Calculated properties

Hf3SrO6 [R32, no. 155] by DFT (PBEsol) => mass per unit volume 9.380 g cm⁻³, mean distance to the closest neighbouring atom 2.081 angstrom, lattice parameter a 5.883 angstrom, length of lattice vector c 12.74 angstrom, average Hf-site bond length (first coordination sphere) 2.127 angstrom
gamma-germanium(IV) nitride by DFT (PBEsol) => mass per unit volume 6.484 g cm⁻³, mean distance to the closest neighbouring atom 1.930 angstrom, lattice parameter a 8.248 angstrom, minimum pair distance r_min around Ge sites 1.904 angstrom; vs measured: density 6.57 g/cm³ (γ, spinel), a = 8.213 Å (γ, spinel)
CuLaAsCl [R3m, no. 160] by DFT (PBE) => mass per unit volume 3.812 g cm⁻³, mean distance to the closest neighbouring atom 2.379 angstrom, lattice parameter a 4.648 angstrom, length of lattice vector c 21.85 angstrom, average As-site bond length (first coordination sphere) 2.239 angstrom
Na2FBr [Pmmn, no. 59] by DFT (PBE) => mass per unit volume 2.967 g cm⁻³, mean distance to the closest neighbouring atom 2.509 angstrom, lattice parameter a 3.684 angstrom, cell length b 5.681 angstrom, length of lattice vector c 7.747 angstrom, average Na-site bond length (7 nearest neighbors) 2.798 angstrom
NbZrBa2O6 [P4/mmm, no. 123] by DFT (PBE) => mass per unit volume 6.291 g cm⁻³, mean distance to the closest neighbouring atom 2.247 angstrom, lattice parameter a 4.181 angstrom, length of lattice vector c 8.378 angstrom, average Nb-site bond length (6 nearest neighbors) 2.075 angstrom
Hf2SC MAX phase [P63/mmc] by DFT (PBEsol) => mass per unit volume 11.44 g cm⁻³, mean distance to the closest neighbouring atom 2.368 angstrom, lattice parameter a 3.351 angstrom, length of lattice vector c 11.97 angstrom, average Hf-site bond length (3 nearest neighbors) 2.279 angstrom; vs measured: a = 3.369, c = 12.017 Å (powder XRD)
YInN2 [R-3m] by DFT (PBE) => mass per unit volume 6.927 g cm⁻³, mean distance to the closest neighbouring atom 2.398 angstrom, lattice parameter a 3.425 angstrom, length of lattice vector c 32.81 angstrom, average Y-site bond length (6 nearest neighbors) 2.417 angstrom
MoVHfSi6 [P2, no. 3] by DFT (PBE) => mass per unit volume 6.417 g cm⁻³, mean distance to the closest neighbouring atom 2.533 angstrom, lattice parameter a 4.727 angstrom, cell length b 6.523 angstrom, length of lattice vector c 4.751 angstrom, conventional unit cell angle β 119.2 °
Si3P4 [I-43d] by DFT (PBE) => mass per unit volume 2.620 g cm⁻³, mean distance to the closest neighbouring atom 2.277 angstrom, lattice parameter a 8.080 angstrom, average P-site bond length (3 nearest neighbors) 2.277 angstrom
BSb [P3m1] by rev-vdW-DF2 => mass per unit volume 6.025 g cm⁻³, mean distance to the closest neighbouring atom 2.262 angstrom, lattice parameter a 3.681 angstrom, length of lattice vector c 6.226 angstrom, average Sb-site bond length (3 nearest neighbors) 2.262 angstrom
La (lanthanum metal) [Im-3m, no. 229] by r2SCAN meta-GGA => mass per unit volume 6.030 g cm⁻³, mean distance to the closest neighbouring atom 3.676 angstrom, lattice parameter a 4.245 angstrom, average La-site bond length (8 nearest neighbors) 3.676 angstrom; vs measured: density 5970 kg/m³ (γ, bcc, high-temperature phase, stable above 868 C), a = 4.26 Å (γ (bcc), above 865 °C)
GaAl3P2As2 [Fmm2, no. 42] by DFT (PBE) => mass per unit volume 3.390 g cm⁻³, mean distance to the closest neighbouring atom 2.418 angstrom, lattice parameter a 7.946 angstrom, cell length b 7.948 angstrom, length of lattice vector c 11.25 angstrom, average Ga-site bond length (4 nearest neighbors) 2.442 angstrom
TiZrSr2O6 [Amm2, no. 38], input geometry with Cm symmetry by DFT (PBE) => mass per unit volume 4.993 g cm⁻³, mean distance to the closest neighbouring atom 2.071 angstrom, lattice parameter a 8.008 angstrom, cell length b 5.796 angstrom, length of lattice vector c 5.881 angstrom, minimum pair distance r_min around Ti sites 1.845 angstrom
BiGe2InTe5 [P3m1] by rev-vdW-DF2 => mass per unit volume 6.769 g cm⁻³, mean distance to the closest neighbouring atom 2.985 angstrom, lattice parameter a 4.297 angstrom, length of lattice vector c 16.98 angstrom, average Bi-site bond length (6 nearest neighbors) 3.178 angstrom
TiNb3C2 [Cm, no. 8] by DFT (PBEsol) => mass per unit volume 7.195 g cm⁻³, mean distance to the closest neighbouring atom 2.129 angstrom, lattice parameter a 10.64 angstrom, cell length b 3.136 angstrom, length of lattice vector c 5.259 angstrom, conventional unit cell angle β 112.7 °
Sn2Pb2Se3Te [Pmmm] by DFT (PBE) => mass per unit volume 6.965 g cm⁻³, mean distance to the closest neighbouring atom 3.082 angstrom, lattice parameter a 4.398 angstrom, cell length b 6.261 angstrom, length of lattice vector c 8.800 angstrom, average Pb-site bond length (6 nearest neighbors) 3.117 angstrom